First-principles data

Zr2Al3 (P4/m, #83)
functional: DFT (PBEsol)
volume: 18.2 Å³/atom

Rb4SSe (R-3m, #166)
functional: EV93
remark: doubtful
hole mass (harmonic mean over directions): 3.054 m_e

Al5C3N (P63mc, #186), +0.5% uniaxial strain parallel to [11-20]
functional: HISS
calculated band gap: 1.99 eV
observed: unstrained Al5C3N (alloy, P63/mmc): band gap 2.2 eV

BaLi3 (Pmmm, #47)
functional: MS-PBEl
density of states within about 0.2 eV of the Fermi level: 0.684 states/eV per atom
mean Fermi velocity: 4.006 10⁵ m/s

Mg2Hg4Se3S3 (P1)
functional: DFT (PBEsol)
remark: without LO-TO splitting
top optical phonon: 347 cm-1

VWSi2C4 (P3m1, #156)
functional: PBEsol+DMFT
calculated band gap: 0.00 eV

TaNbV10 (C2/m, #12)
functional: r2SCAN meta-GGA
mean distance from Nb to its 8 nearest neighbours: 2.641 Å
mean distance from Ta to its 8 nearest neighbours: 2.660 Å

Ni3Sn-type Ti3In
functional: DFT (PBEsol)
resistivity from phonons at 300 K (in the basal plane): 99.42 μΩ cm
resistivity from phonons at 300 K (along c): 43.35 μΩ cm
electron-phonon coupling constant λ: 0.300
electrons' mean free path at 300 K: 3.940 nm

NaLa2TaS4O2 (P1, #1)
functional: r2SCAN+D3(BJ)-ATM
remark: doubtful: it includes the strain energy of another functional's geometry
energy of formation: -2.43 eV/atom

Cd8Se5Te3 (P3m1)
functional: r2SCAN meta-GGA
calculated band gap: 0.56 eV

Al3B2N5 (R3m, #160)
functional: HSE06 hybrid DFT
remark: doubtful: it includes the strain energy of another functional's geometry
energy of formation: -1.11 eV/atom

MgNbPd6 (P4/mmm, #123)
functional: r2SCAN meta-GGA
energy of formation: -0.53 eV/atom